CdZn3S2Se2 in P3m1; MACE-MPA-0+D3(BJ) (machine-learned potential); formation energy: -0.70 eV/atom
LiGaS2 in Pna21, (010) surface, 11.8 Å film; PBEsol; calculated smallest direct gap: 2.896 eV; vs experiment: bulk LiGaS2 (Pna21): band gap = 4.15 eV
monoclinic BiInTe3 in C2/m, 2D slab, 2L; PBE0 (remark: doubtful: the cells may differ in a second way, such as a distortion that only some of them made, so their differences needn't come from the stated change); calculated smallest direct gap: 1.337 eV
rhombohedral ScAlO3 in R-3; PBE; directional harmonic mean hole mass ⟨1/mh*⟩⁻¹: 2.034 m₀
VMoN2 in P-3m1, (10-10) surface, 9.6 Å film; LDA (remark: doubtful: it includes the strain energy of another functional's geometry); E_surf: 2.52 J/m^2
monoclinic ordered CdS0.25Se0.75 in Cm, As at the Se position (As_Se) (site 2 of 3), As doping level: 16.7%; PBE+D3; calculated largest Eg near the Fermi energy: 0.585 eV; calculated E_LUMO − E_HOMO: 0.000 eV
orthorhombic ordered PtGe0.5Si0.5 in Pmc21; PET-MAD-S 1.6 (machine-learned potential) (remark: without LO-TO splitting); highest-frequency Γ mode without LO–TO splitting: 360 cm⁻¹
monoclinic ordered Ge0.375Si0.625 in Pm, neutral Xe interstitial defect (Xe_i), 32-atom supercell, Ge-rich conditions; SevenNet-l3i5 (machine-learned potential); energy of formation: 5.27 eV
(1 1 0) CsCl-type MgY surface, 10.8 Å thick layer; LDA; average DOS within approximately ±0.2 eV of the Fermi level: 1.193 states/eV per atom
monoclinic GeSiN2O in Cm; LDA; CBM effective mass: 0.47 m₀
theta-Al2Cu in I4/mcm, (100) surface, 8.9 Å film; PET-OMAD-S (machine-learned potential); E_surf: 1.47 J/m^2
2H-WSe2 in P63/mmc, neutral vacancy on the W sublattice (V_W), 24 atoms per supercell; HSE06 (remark: doubtful: the moment doesn't fit the electron count, so bands are partly filled on this k-mesh); calculated E_LUMO − E_HOMO: 0.000 eV; M_tot per cell: 1.489 μB; largest atomic spin magnetic moment: 0.117 μB
TaWC in P3m1, (11-20) surface, 4.6 Å film; PET-OMAD-S (machine-learned potential); E_surf: 3.55 J/m^2
NbSe2Br2 in P-1, sheet, 2 layers; LDA; calculated energy gap: 0.88 eV
(0 0 1) tetragonal HfGeO4 surface in I41/a, 10.6 Å thick layer; revPBE (remark: doubtful: it includes the strain energy of another functional's geometry); E_surf: 0.80 J/m^2
(1 0 0) tetragonal KNa2AsO4 surface in I-42m, 14.3 Å thick layer; PBEsol; EA: 3.03 eV
monoclinic InSb3Se3Te3 in Pm, 2D slab, 1 layer thick; PBE+D3(BJ); energy of cleavage: 0.44 J/m^2
(1 0 0) tetragonal Li3PS4 surface in I-42m, 5.6 Å thick layer; HSE06@PBE; EA: 2.64 eV
Ti2TaVO8 in P1; r2SCAN; net magnetization: 0.17 μB/atom
CaC2-II, N at the C position (N_C), 1 out of 16; PET-OMat-S (machine-learned potential); energy of substitution: -1.60 eV
monoclinic BeCl2 in C2/c, Br at the Cl position (Br_Cl), 1 out of 20; HSE06@PBE; calculated largest Eg near the Fermi energy: 7.493 eV; calculated E_LUMO − E_HOMO: 7.493 eV
orthorhombic ordered Zr0.25Ti0.75O2 in C222, neutral vacancy on the Ti sublattice (V_Ti) (site 2 of 2), 36 atoms per supercell; PBEsol; calculated largest Eg near the Fermi energy: 2.109 eV; calculated E_LUMO − E_HOMO: 0.000 eV
(11-20) 1H-CaAlSi surface in P-6m2, 8.4 Å thick layer; PBEsol (remark: doubtful: it includes the strain energy of another functional's geometry); E_surf: 1.14 J/m^2
(11-20) rhombohedral Cd2Zn3S3Se2 surface in R3m, 7.9 Å thick layer; PBE; calculated smallest direct gap: 2.083 eV
(0 1 0) orthorhombic ordered Mo0.75W0.25Si2 surface in Immm, 11.7 Å thick layer; r2SCAN+rVV10; average DOS within approximately ±0.2 eV of the Fermi level: 0.259 states/eV per atom
Mg2SSe in I-4m2, N substituting for S, 1 in 8; revPBE; calculated largest Eg near the Fermi energy: 2.684 eV; calculated E_LUMO − E_HOMO: 0.000 eV
monoclinic BaPSe3 in P21/c; PBE; atomic volume: 30.2 Å³ per atom; vs experiment: volume = 28.68 Å³/atom (diffraction)
wurtzite AlN; PBE; calculated energy gap: 4.20 eV; vs experiment: band gap = 6.2 eV (2H, 300 K)
(0 1 0) orthorhombic ordered NbAs0.5P0.5 surface in Imm2, 5.1 Å thick layer; PBEsol; workfunction: 4.46 eV
monoclinic Sn2SiGe7C10 in C2; GFN1-xTB (tight binding); directional harmonic mean hole mass ⟨1/mh*⟩⁻¹: 0.577 m₀; Voigt–Reuss–Hill shear modulus: 101.8 GPa; Hill Young's modulus EH: 253.7 GPa; highest Gamma-point phonon wavenumber of the calculated cell: 747.9 cm⁻¹; SnSi4C5–SnGe4C5 mixing energy (I-4m2 endmembers as reference): -25.08 meV per atom; Poisson's ratio (Voigt–Reuss–Hill average): 0.245
tetragonal MgNi2O4 in I41/a; LDA; largest atomic spin magnetic moment: 0.719 μB
(1 1 0) chalcopyrite AgAlS2 surface, 4.0 Å thick layer; HSE06; calculated energy gap: 3.79 eV; vs experiment: bulk AgAlS2 (chalcopyrite, I-42d): band gap = 3.13 eV